DFT results

TiMoN2 [P-6]
functional: r2SCAN
ab-plane electron-phonon resistivity at 300 K: 28.71 μΩ cm
ρ_ph(300 K) along c: 48.24 μΩ cm
electron-phonon coupling constant λ: 0.199
average distance an electron travels between collisions at 300 K: 10.76 nm

AlInS2 [R-3m]
functional: LDA
electronic density of states near the Fermi level (within about 0.2 eV): 0.096 states/eV per atom

SrRh2As2 [P3221]
functional: r2SCAN
remark: without LO-TO splitting
highest Γ-point phonon frequency: 314 cm-1

InGaSSe [#160]
functional: HSEsol
calculated smallest valence-to-conduction band gap at the same k-point: 1.401 eV

NaLiCuPS4 [#82]
functional: LDA
G_H: 15.83 GPa
E_VRH: 42.75 GPa
stiffness matrix element C11: 81.10 GPa
stiffness matrix element C12: 42.31 GPa
stiffness matrix element C13: 42.16 GPa
stiffness matrix element C33: 44.31 GPa

YSeF (yttrium fluoroselenide) [#129]
functional: rev-vdW-DF2
hole effective mass (harmonic mean over directions): 0.429 m₀

Cs2SrCdBi2 [P-4m2]
functional: HSE12
average volume per atom: 43.9 Å3/atom

Cd2MgHg2ZnS6 [#8], -3% biaxial (001) strain at constant perpendicular cell length
functional: PET-OMAD-S (machine-learned potential)
energy relative to the unstrained structure: 18.74 meV/atom
average in-plane normal stress (+ tensile, − compressive): -4.528 GPa

Co2Ge2STe3 [#160]
functional: PBEsol
remark: without LO-TO splitting
highest Γ-point phonon frequency: 327 cm-1

ZnCdPb2P3As [#1]
functional: PBEsol
calculated electronic band gap: 0.00 eV

Ta2Si [I4/mcm], -3% biaxial strain in the (001) plane
functional: PBEsol+SOC
electronic density of states near the Fermi level (within about 0.2 eV): 0.355 states/eV per atom

YPt2NiB [#123]
functional: HSE06
average volume per atom: 14.9 Å3/atom

B7NSb6 [#146]
functional: rVV10
calculated electronic band gap: 1.27 eV

Hf2S3Se [#164]
functional: rVV10
remark: without LO-TO splitting
highest Γ-point phonon frequency: 319 cm-1

PdAgC2 [#166]
functional: r2SCAN
formation energy: 1.68 eV/atom

FrFeF6 [#148]
functional: LDA
net magnetization: 0.38 μB/atom

BaAu2SnSe4 [#23]
functional: MS-PBEl
remark: doubtful: it includes the strain energy of another functional's geometry
formation energy: -0.72 eV/atom

half-Heusler LuPtBi
functional: r2SCAN
crystallographic density D_x: 13.21 g/cm³
avg. NN distance r_NN: 2.870 Å
lattice parameter a: 6.628 Å
mean distance d_avg of the 4 nearest atoms from the Lu site: 2.870 Å
experiment: a = 6.586 Å (295 K, powder X-ray diffraction refinement)

NbCu [#123]
functional: LDA
stiffness matrix element C13: 155.3 GPa
stiffness matrix element C33: 266.5 GPa
stiffness matrix element C44: 115.0 GPa
Poisson's ratio (Hill): 0.359
polycrystalline longitudinal sound velocity: 5.503 km s⁻¹
polycrystalline shear wave velocity: 2.582 km s⁻¹

CaClI [#12], pressure: 2 GPa
functional: r²SCAN+D3(BJ)
frequency of the lowest Γ-point optical mode (negative values denote imaginary frequencies): 43.26 cm-1

Ge3SnO8 [#47]
functional: PBEsol
G_H: 114.3 GPa
E_VRH: 291.6 GPa
Poisson's ratio (Hill): 0.276
polycrystalline longitudinal sound velocity: 7.636 km s⁻¹
polycrystalline shear wave velocity: 4.248 km s⁻¹

HfTiSn2 [P4/mmm]
functional: HSE06
remark: doubtful: it includes the strain energy of another functional's geometry
formation energy: -0.24 eV/atom

H3SBr [#160], uniaxial strain ε = +3% along [1-100]
functional: r²SCAN+D4
energy relative to the unstrained structure: 0.925 meV/atom
σ (uniaxial, tension positive): 0.681 GPa

fct iron platinum
functional: PBEsol+SOC
electronic density of states near the Fermi level (within about 0.2 eV): 0.663 states/eV per atom
largest on-site spin moment: 2.812 μ_B
largest orbital moment magnitude on any atom: 0.062 μ_B
experiment: ordered moment 2.8 μB (for Fe, by neutron diffraction, on a bulk sample)